Calculated properties

With LDA, we obtain for an ultrathin sheet of AsO$_{4}$P (Pnma) (2 layers) an IP of 9.0 eV.
With GGA-PBEsol, we obtain for Ni-site Fe (FeNi) in B$_{2}$CNi$_{2}$Th (I4/mmm) (1 in 10) a substitutional energy of 0.3 eV.
With r²SCAN, we obtain for D019 AlZr$_{3}$ a V/N of 21 Å3/atom. Experiment gives AlZr3 (Pm-3m) a volume of 21.18 Å³/atom (diffraction).
Calculations on AlIn2Ga2P3As2 (Cm) with PET-OMat-S (machine-learned potential) yield a ΔE$_{f}$ of -0.3 eV/atom.